r2SCAN+rVV10 with the gap of HSE06, with independent particles run on YSb3Te6 (space group P21/m, monoclinic) finished: largest principal static electronic refractive index n(0) = 4.38, Wemple–DiDomenico oscillator energy = 2.2 eV
r2SCAN, harmonic run on MgHg2 (space group I4/mmm, tetragonal) finished: r2SCAN wavenumber of the lowest Γ-point optical phonon (negative when imaginary) = 63 1/cm, highest Γ-point phonon frequency without LO-TO splitting (r2SCAN) = 208 1/cm, ω_min at cell-doubling q-points (r2SCAN, negative if imaginary) = 25 1/cm, frequency of the most unstable phonon mode from r2SCAN (negative, or 0 if all modes are stable) = 0 1/cm, r²SCAN maximum phonon frequency ω_max = 221 1/cm, avg. phonon freq. (DFT, r2SCAN) = 90 1/cm
r2SCAN+rVV10 run on Ca2W3O8 (space group Cm, monoclinic), (20-1) facet (remark: perhaps lowered by a distortion) finished: surface energy σ = 1.43 J m-2
r2SCAN run on SrLaZnRuO6 (space group Pc) finished: magnetic moment = 0.00 μ_B/atom
HSEsol run on NaZn2InTe4 (space group I-42m) finished: computed smallest direct band-gap energy Eg,dir = 1.85 eV, computed band-gap energy (incl. SOC) = 1.54 eV, calculated density = 5.04 g/cm³, ΔE vs. competing phases = 53 meV atom⁻¹
r2SCAN run on Cu5Ge (space group P-62m, hexagonal) finished: B0 = 152 GPa
r2SCAN+rVV10 run on BaAg (space group Pnma, orthorhombic) finished: plasma frequency along the a axis = 2.30 eV, plasma frequency along the b axis = 2.79 eV, plasma frequency along the c axis = 2.46 eV, largest principal value of the plasma frequency tensor = 2.79 eV
r2SCAN run on Sr2Ni3Si2 (space group Pmma, orthorhombic) finished: r2SCAN Fermi-surface spread of the superconducting gap Δk, including any spin-orbit correction = 82 %, intrinsic London penetration depth from r²SCAN, with any correction for spin-orbit coupling = 87 nm, ξ_clean (r²SCAN, incl. spin-orbit coupling correction, if any) = 227 nm, electron–phonon coupling constant times mean square phonon energy = 190 meV², ω_log (r2SCAN, with any SOC correction) = 15.3 meV
r2SCAN+DMFT at 600 K run on 4H hexagonal perovskite barium rhodate (remark: with mostly assumed scattering) finished: paramagnetic DMFT electronic thermal conductivity at 600 K = 4.1 W/m-K
r2SCAN run on CaZnOS (space group P63mc) finished: B0 = 78 GPa
HSE06 run on AgZn2GaSe4 (space group Cm) finished: computed smallest direct band-gap energy Eg,dir = 0.95 eV
HSE06 run on KInCr2O8 (space group R-3, rhombohedral) finished: computed Eg = 4.06 eV
r2SCAN+rVV10 run on fergusonite lanthanum orthoniobate finished: B0 = 123 GPa; vs measured: bulk modulus 111 GPa
r2SCAN run on Co6AlGe (space group P4/mmm) finished: computed Eg = 0.00 eV
r2SCAN run on dolomite (calcium magnesium dicarbonate) finished: optical dielectric constant calculated with r2SCAN = 2.67
Boltzmann equation in r2SCAN, with K's mass set to 23 run on KTa3O8 (space group P21/c, monoclinic), temperature: 300, mass of: K, mass: 23.0 finished: coherence fraction κC/(κP + κC) at 300 K from r2SCAN BTE calculations with one element's mass modified = 26.73 %, relative weight of four-phonon processes in the scattering of heat-conducting phonons at 300 K after changing the mass of one atomic species (r2SCAN Boltzmann transport) = 8.6 %, κ-weighted median phonon MFP at 300 K with mass substitution on one element (Boltzmann transport, r2SCAN meta-GGA) = 17.5 nm, r2SCAN phonon thermal conductivity in the a direction at 300 K from Boltzmann transport theory with one element's mass artificially altered = 1.63 W/m-K, κL along b at 300 K (r2SCAN, phonon BTE, modified mass for one element) = 3.28 W/m-K, κph ∥ c (300 K, phonon BTE, DFT-r2SCAN, modified mass for one element) = 1.49 W/m-K
r2SCAN+rVV10 run on LiSr3SbO6 (space group R-3c, rhombohedral) finished: average volume per atom = 13.9 Å³/atom
r2SCAN+rVV10 run on Rh2InAs (space group P21/c, monoclinic) finished: modulus of rigidity = 60 GPa, Young's modulus of elasticity = 160 GPa
r2SCAN, from the optical spectrum run on ZrCuSn (space group Pnma, orthorhombic) finished: free-carrier plasma frequency ωp = 3.18 eV
r2SCAN run on HgTl6 (space group R-3) finished: calculated density = 11.49 g/cm³, ΔE vs. competing phases = 12 meV atom⁻¹, cohesive energy Ec = 1.85 eV/atom, N(EF) = 0.49 per eV per atom
r2SCAN run on zircon-type scandium orthoarsenate (space group I41/amd, tetragonal) finished: high-frequency relative permittivity = 3.84, min ω_opt(Γ) = 98 1/cm, max. Gamma-point phonon frequency (incl. LO/TO splitting) = 948 1/cm, mean polar phonon frequency = 287 1/cm
r2SCAN run on Tb2Fe17C2 (space group C2/m, monoclinic) finished: formation energy = -0.04 eV/atom
r2SCAN run on PrGeO (space group R-3m, rhombohedral) finished: lowest mode Grüneisen parameter among Γ-point phonons above 50 cm⁻¹ = 0.74, mode Grüneisen parameter of the highest-frequency zone-center phonon = 0.74, pressure coefficient of the highest zone-center phonon frequency = 3.07 cm⁻¹ per GPa, frequency of the highest optical mode at q = 0 neglecting LO–TO splitting = 403 1/cm, pressure coefficient of the highest-frequency Raman-active mode = 3.07 cm⁻¹ per GPa, bulk modulus under hydrostatic pressure = 97 GPa
derived from displacements and Berry phases for the dielectric response (r2SCAN+U) run on kotoite-type manganese orthoborate finished: ω_min of the polar optical modes = 107 1/cm
r2SCAN+rVV10 run on Zn5TeSe4 (space group I-4) finished: average volume per atom = 23.5 Å³/atom
DD-r2SCANH with spin-orbit coupling run on monoclinic copper germanium sulphide finished: computed Eg = 1.11 eV; vs measured: band gap 1.59 eV (exciton photoluminescence)
PBEsol run on Ti2MoGe2 (space group P4/mbm, tetragonal) finished: average volume per atom = 15.2 Å³/atom
r2SCAN run on BaAu3Zn2 (space group Cmcm, orthorhombic) finished: calculated density = 10.97 g/cm³, ΔE vs. competing phases = -26 meV atom⁻¹, cohesive energy Ec = 3.12 eV/atom, N(EF) = 0.36 per eV per atom
r2SCAN run on AlRuO4 (space group P21/c, monoclinic) (remark: without scattering by spins) finished: lattice thermal conductivity κa at 300 K from r2SCAN BTE calculations = 24.39 W/m-K, lattice thermal conductivity along the b axis at 300 K (BTE, r2SCAN) = 23.36 W/m-K, c-axis lattice thermal conductivity at 300 K from the Boltzmann transport equation with r2SCAN = 28.90 W/m-K, isotopically pure average lattice thermal conductivity at 300 K (r2SCAN, BTE) = 27.07 W/m-K, LTC in the direction of easiest heat flow at 300 K from the phonon Boltzmann equation at the r2SCAN level = 31.68 W/m-K
r2SCAN+U+rVV10 run on RbCuO (space group I4/mmm) finished: B0 = 33 GPa
r2SCAN run on Ti4C3Bi (space group R-3m, rhombohedral) finished: calculated density = 6.91 g/cm³, ΔE vs. competing phases = 67 meV atom⁻¹, cohesive energy Ec = 6.26 eV/atom, N(EF) = 0.47 per eV per atom
r2SCAN run on ScMn2Ga5 (space group I4/mmm, tetragonal) finished: formation energy = -0.37 eV/atom